Calculated properties

Bi2TeO6 (Cmce), +2% uniaxial strain along [010], other dimensions held / HSE06 / calculated energy gap 2.75 eV
Pd3Co (P63/mmc) / mBEEF / density of states within about 0.2 eV of the Fermi energy 1.060 states/eV per atom / spin polarization near the Fermi level -74.72 % / maximum site-projected spin moment 2.271 μ_B [experimental value: Pd3Co (alloy, Fm-3m): ordered moment 2 μB (for Co, neutron diffuse scattering)]
TaNb2Mo3 (I4/mmm), I4/mmm order with 67% unlike pairs / HSE06 (remark: doubtful: it includes the strain energy of another functional's geometry) / total energy with respect to the P4/mmm-ordered phase 0.704 meV per atom
rock-salt ZnO, -1.5% uniaxial strain along [111] / HSE06 / calculated energy gap 2.73 eV [experimental value: unstrained ZnO (hexagonal, P63mc): band gap 3.35 eV]
full-Heusler MnPd2Sn / v2-sregTM / density of states within about 0.2 eV of the Fermi energy 0.422 states/eV per atom / Fermi-surface average of v_F 7.079 10⁵ m/s / spin polarization near the Fermi level -14.23 % / maximum site-projected spin moment 3.914 μ_B [experimental value: ordered moment 4.2 μB (for Mn)]
TlYbF3 (Pm-3m) / r2SCAN (remark: doubtful: two programs disagree under PBEsol) / ΔE_f -3.55 eV atom⁻¹
LuTe (P-6m2) / SCAN / atomic volume 27.0 Å^3/atom [experimental value: LuTe (Fm-3m): volume 26.48 Å³/atom (diffraction)]
skippenite (Bi2Se2Te) (R-3m), +3.6% uniaxial strain along [0001], other dimensions held / LDA / median optical transition energy 2.233 eV / orientationally averaged effective hole mass (harmonic average) 0.759 mₑ
SrIr2P2 (I4/mmm), +3% uniaxial strain along [110], other dimensions held / rSCAN / density of states within about 0.2 eV of the Fermi energy 0.411 states/eV per atom
Ba2SrRuS6 (R-3) / r2SCAN / density of states within about 0.2 eV of the Fermi energy 0.567 states/eV per atom / spin polarization near the Fermi level -61.80 % / maximum site-projected spin moment 1.729 μ_B
Sn4SSeTe2 (Cmmm) / rSCAN / calculated energy gap 0.00 eV
Rb2SrZn2S4 (C2/m) / PBEsol / Rb-site bond length averaged over the 14 nearest neighbours 3.668 angstrom